Calculated properties

Cd<sub>3</sub>TeSe<sub>2</sub> (Cm)
functional: PBEsol
atomic volume: 30.2 Å³/atom

Zn<sub>4</sub>SeO<sub>3</sub> (P-43m)
functional: PBEsol
atomic volume: 14.0 Å³/atom

Lu<sub>2</sub>O<sub>3</sub> (lutetia) (R-3c)
functional: r2SCAN
atomic volume: 13.6 Å³/atom
expt.: Lu2O3 (I213): volume 13.94 Å³/atom (diffraction)

LiBiO3 (R-3)
functional: vdW-DF-cx
atomic volume: 12.8 Å³/atom